Simulation summary

| compound | space group | method | atomic volume [A^3/atom] | measured |
|---|---|---|---|---|
| monoclinic Mo₂SbS₂ | No. 11 | r²SCAN | 19 | volume = 18.68 Å³/atom (diffraction) |
| B2 ScRu | - | r²SCAN | 16 | volume = 16.43 Å³/atom (diffraction) |
| monoclinic NiP₂ | - | HSE06 | 15 | volume = 14.59 Å³/atom (diffraction) |
| orthorhombic CaAl₂S₄ | No. 70 | r²SCAN | 22 | - |